Simulation summary

ADP (force field) gives γ-Ni ((110)-plane biaxial strain: +1.5%) a mean atomic volume of 11 Å3/atom. Measurements on unstrained Ni (Fm-3m) find a volume of 10.94 Å³/atom (293 K, diffraction).

DFT-PBEsol predicts that Co4PdPt3 in P4mm has a mean atomic volume of 13 Å3/atom.

SG4 predicts that Sn2NiY in Cmcm has a mean atomic volume of 21 Å3/atom.

DFT-PBEsol gives Li8Si in I4/mmm a mean atomic volume of 17 Å3/atom.